* ClNZr (space group P4/nmm, No. 129): HSE06 hybrid DFT calculated minimum vertical gap between the valence and conduction bands 3.12 eV; vs observed: ClNZr (R-3m): smallest direct gap = 3.4 eV (at an unstated temperature, by optical absorption)
* Fe₅S₁₂ (space group C2/m, No. 12): HSE06 hybrid DFT calculated minimum vertical gap between the valence and conduction bands 0.63 eV
* O₅Si₂Tl₂ (space group P321, No. 150): HSE06 hybrid DFT calculated minimum vertical gap between the valence and conduction bands 4.02 eV
* FNTi (space group R3̄m, No. 166): HSE06 hybrid DFT calculated minimum vertical gap between the valence and conduction bands 3.06 eV
* Hg2GeO4 (space group Fddd): r²SCAN+rVV10 calculated minimum vertical gap between the valence and conduction bands 1.48 eV
* FLuS (space group R3̄m, No. 166): r2SCAN meta-GGA calculated minimum vertical gap between the valence and conduction bands 3.74 eV
* NdCuO2 (space group R-3m): HSE06 hybrid DFT (remark: 4f levels left out) calculated minimum vertical gap between the valence and conduction bands 3.89 eV; vs observed: optical gap = 3.14 eV (powder)
* CdGa₂HfN₄ (space group P3m1, No. 156): HSE06 hybrid DFT calculated minimum vertical gap between the valence and conduction bands 2.24 eV, theoretical density 8.08 g/cm3, decomposition energy (negative if stable) 118 meV per atom
* delafossite CuTaN2 (space group R-3m): HSE06 hybrid DFT calculated minimum vertical gap between the valence and conduction bands 1.73 eV
* InAl3N4 (space group Pmn21): HSE06 hybrid DFT calculated minimum vertical gap between the valence and conduction bands 3.93 eV
* Mo2O4(P2O7) (space group P21/m): HSE06 hybrid DFT calculated minimum vertical gap between the valence and conduction bands 3.84 eV
* Cl₂Pb (space group P3̄m1, No. 164): HSE06+D3 calculated minimum vertical gap between the valence and conduction bands 4.05 eV, theoretical density 5.09 g/cm3, decomposition energy (negative if stable) 91 meV per atom; vs observed: Cl2Pb (Pnma): band gap = 4.86 eV (probably a direct gap, at an unstated temperature, from optical spectra, on microcrystals embedded in NaCl); Cl2Pb (cotunnite, Pnma): density = 5.88 g/cm³ (calculated from X-ray cell)
* BrCuKr (space group P4/nmm, No. 129): r²SCAN+D4 calculated minimum vertical gap between the valence and conduction bands 2.07 eV
* Mg2SiO4 (space group Fd-3m): HSE06 hybrid DFT calculated minimum vertical gap between the valence and conduction bands 7.00 eV; vs observed: Mg2SiO4 (Pnma): optical gap = 8.4 eV (optical absorption and reflectivity)
* Be4GaAsTe4 (space group Imm2): HSE06 hybrid DFT calculated minimum vertical gap between the valence and conduction bands 2.64 eV
* AlMg₃P₃ (space group P6₃mc, No. 186): HSE06 hybrid DFT calculated minimum vertical gap between the valence and conduction bands 2.12 eV
* cubic perovskite CsMgCl3 (space group Pm-3m): r²SCAN+rVV10 calculated minimum vertical gap between the valence and conduction bands 5.28 eV; vs observed: CsMgCl3 (P63/mmc): band gap = 8.5 eV
* TlTcO4 (space group I41/a): HSE06 hybrid DFT calculated minimum vertical gap between the valence and conduction bands 2.92 eV
* BeKSb (space group P6₃/mmc, No. 194): HSE06 hybrid DFT calculated minimum vertical gap between the valence and conduction bands 1.84 eV
* As₄Cs₆LaO₁₆Sc (space group Pm, No. 6): HSE06 hybrid DFT calculated minimum vertical gap between the valence and conduction bands 5.67 eV
* Cl₄Cs₅Te (space group I4/m, No. 87): HSE06 hybrid DFT calculated minimum vertical gap between the valence and conduction bands 1.91 eV
* ordered ZnTe₀.₂Se₀.₈ (space group I4̄m2, No. 119): HSE06 hybrid DFT calculated minimum vertical gap between the valence and conduction bands 2.13 eV
* ClIPb (space group P4/nmm, No. 129): HSE06 hybrid DFT calculated minimum vertical gap between the valence and conduction bands 3.50 eV
* Li₅O₆Tc (space group C2/m, No. 12): HSE06 hybrid DFT calculated minimum vertical gap between the valence and conduction bands 2.71 eV